DFT results

We ran DFT-HSE06 on Ti2Cu3 [I4/mmm] (+0.5% biaxial strain in the (001) plane) and found that its near-Fermi-level density of states (DOS, window half-width ≈ 0.2 eV) is 0.408 states/eV per atom and its spin polarisation of the electronic states near the Fermi level is -9.30 %.

We ran PET-OMat-S+D3(BJ) (machine-learned potential) on Ag2CeK2S4 [C2/m] (-4.5% [001] uniaxial strain) and found that its V/N is 23.1 Å3/atom.

When Mo4ZrHfO16 [Pm] is calculated with DFT-r2SCAN, the shortest Mo nearest-neighbour distance is 1.696 angstrom and the d_max from Mo to its first coordination shell is 1.816 angstrom.

When Ti3CrCN [Amm2] (spins up-up-down) is calculated with WC (remark: doubtful: it includes the strain energy of another functional's geometry), the energy relative to the ferromagnetically initialized state is -2.127 meV per Cr atom.

When GaLuH4F2 [I4/mmm] is calculated with DFT-r2SCAN (remark: doubtful), the conduction-band effective mass is 0.41 m₀.

When Ni3PtCo2 [P3m1] (biaxial ε∥ = -3.6%, (0001) plane) is calculated with PBEsol+DMFT, the max. long-lived d moment (PM state) is 0.980 μ_B, the instantaneous d-shell moment (maximum over sites) is 1.665 μ_B and the mass enhancement m*/m is 2.294.

We ran DFT-PBEsol on CrMo5 [C2/m] (+1% [010] uniaxial strain) and found that its calculated electronic band gap is 0.00 eV.

When CdBaNaSb [P4/nmm] is calculated with DFT-HSE06, the formation energy is -0.45 eV/atom.

When CSe2 [P4_2/mnm] (at p = 0.5 GPa) is calculated with TM (remark: doubtful), the directional harmonic mean hole mass ⟨1/mh*⟩⁻¹ is 0.857 m₀.

We ran DFT-r2SCAN on Fe2Pd9Bi [P4/mmm] and found that its near-Fermi-level density of states (DOS, window half-width ≈ 0.4 eV) is 0.662 states/eV per atom, its spin polarisation of the electronic states near the Fermi level is -40.47 % and its highest spin moment of any atom is 3.650 μ_B.

When SnZn3Rh4 [I4/mmm] is calculated with DFT-r2SCAN, the V/N is 14.1 Å3/atom.

We ran r²SCAN+D3(BJ) on NbSe2 [P63/mmc] (-3% biaxial strain in the (0001) plane) and found that its lattice constant a is 3.365 angstrom, its c lattice constant is 25.30 angstrom, its ρ_calc is 6.716 g cm⁻³, its nearest-neighbor distance averaged over all atoms is 2.576 angstrom, its shortest Se nearest-neighbour distance is 2.574 angstrom and its d_max from Se to its first coordination shell is 2.579 angstrom. In the lab, unstrained NbSe2 (2H, P63/mmc) shows a density of 6.3 g/cm³. In the lab, unstrained NbSe2 (4H, P63/mmc) shows a = 3.44, c = 25.24 Å (phase reported at Nb excess x 0.05-0.17).

We ran DFT-PBEsol on MoGe2 [P6_222] (biaxial ε∥ = +1.5%, (0001) plane) and found that its V/N is 15.1 Å3/atom. In experiments on unstrained MoGe2 (Pnma), the volume is 15.65 Å³/atom (diffraction).

We ran DFT-r2SCAN on Zn2HgCd2Te5 [R3m] (R3m atomic arrangement with 40% mixed pairs) and found that its lattice constant a is 4.511 angstrom, its c lattice constant is 55.46 angstrom, its ρ_calc is 6.087 g cm⁻³ and its nearest-neighbor distance averaged over all atoms is 2.726 angstrom.

We ran DFT-PBEsol on IrVSi [P-62m] and found that its ρ_calc is 11.01 g cm⁻³, its nearest-neighbor distance averaged over all atoms is 2.427 angstrom, its lattice constant a is 6.181 angstrom, its c lattice constant is 3.711 angstrom and its average distance from the V site to its 15 nearest neighbors is 2.873 angstrom.

We ran vdW-DF on Ni4P2O9 [Pnma] and found that its near-Fermi-level density of states (DOS, window half-width ≈ 0.4 eV) is 0.286 states/eV per atom, its spin polarisation of the electronic states near the Fermi level is -24.60 % and its highest spin moment of any atom is 1.632 μ_B.

We ran PET-OMat-S (machine-learned potential) on SnSc8Si3N2 [Amm2] and found that its Voigt–Reuss–Hill shear modulus is 56.07 GPa, its isotropic Young's modulus in the Voigt–Reuss–Hill (VRH) scheme is 140.1 GPa, its Poisson's ratio νH in the Hill approximation is 0.250, its aggregate compressional wave velocity VP is 6.717 km s⁻¹, its transverse sound velocity vt of the polycrystalline aggregate is 3.880 km s⁻¹ and its θD^el is 482.2 K.

We ran DFT (LDA) on In6Al2O [Fm-3m] and found that its formation energy is -0.08 eV/atom.

When CuPt5Si [P4/mmm] is calculated with PET-OMat-S (machine-learned potential), the V/N is 15.3 Å3/atom.

We ran DFT (LDA) on Ga2MnBa2O6 [R-3m] (at p = 5 GPa) and found that its net magnetic moment μ is 0.27 Bohr magnetons per atom.

When KNiCl3 [Pm-3m] is calculated with SevenNet-l3i5 (machine-learned potential) (remark: not the ground state), the compression modulus is 38 GPa.

We ran MACE-MPA-0 (machine-learned potential) on Ni3Pd2CoGeSi5 [Pmm2] and found that its formation energy is -0.39 eV/atom.

When NiGd2BaO5 [Immm] is calculated with DFT-r2SCAN, the highest spin moment of any atom is 6.756 μ_B.

When AlCdPdHf [F-43m] is calculated with DFT-HSE06, the formation energy is -0.42 eV/atom.

We ran evGW@r²SCAN on Ga3In5Se7S [P3m1] (biaxial ε∥ = +0.8%, (0001) plane) and found that its calculated electronic band gap is 1.54 eV.

When Sr10N4SeS3 [P1] (biaxial ε∥ = -1%, (010) plane) is calculated with MS0, the conduction-band effective mass is 0.33 m₀.

When cubic TiSrO3 [Pm-3m] (+1.5% shear, axes [001] and [110]) is calculated with SOGGA11-X, the calculated electronic band gap is 5.45 eV. When unstrained TiSrO3 (cubic perovskite, Pm-3m) is measured, the band gap is 3.25 eV.

When ZnPd5Zr [P4/mmm] is calculated with DFT-PBEsol, the near-Fermi-level density of states (DOS, window half-width ≈ 0.2 eV) is 0.535 states/eV per atom, the Voigt–Reuss–Hill shear modulus is 61.95 GPa, the isotropic Young's modulus in the Voigt–Reuss–Hill (VRH) scheme is 164.8 GPa, the C11 is 230.2 GPa, the C12 is 119.9 GPa and the C13 is 138.8 GPa.

When post-perovskite Fe2O3 [Cmcm] (biaxial ε∥ = +2.4%, (010) plane) is calculated with rigid-ion Morse (force field), the total energy per atom referenced to zero strain is 13.87 meV atom⁻¹ and the average in-plane stress (tensile positive) is 9.963 GPa.

When Y5SiS4 [I4/m] is calculated with PET-OMAD-S (machine-learned potential), the C44 is 28.67 GPa, the Poisson's ratio νH in the Hill approximation is 0.277, the aggregate compressional wave velocity VP is 5.652 km s⁻¹, the transverse sound velocity vt of the polycrystalline aggregate is 3.141 km s⁻¹ and the θD^el is 376.6 K.

When Li7Pt [Fm-3m] is calculated with MACE-MPA-0 (machine-learned potential) (remark: without LO-TO splitting), the highest-frequency Γ mode without LO–TO splitting is 419 cm^-1.

We ran PET-OMat-S (machine-learned potential) on LaScAl2O6 [P-3m1] (+1% uniaxial strain along [11-20]) and found that its total energy per atom referenced to zero strain is 0.438 meV atom⁻¹ and its uniaxial stress (tension positive) is 1.162 GPa.